First-principles data

r²SCAN+D3(BJ) gives C40 WSi2 an average volume per atom of 13.2 Å³/atom. In experiments on WSi2 (I4/mmm), the volume is 13.48 Å³/atom (diffraction). PBEsol predicts that Ga2AlP2As [P3m1, #156] (remark: without LO-TO splitting) has a maximum zone-center phonon frequency (no LO-TO splitting) of 433 cm-1.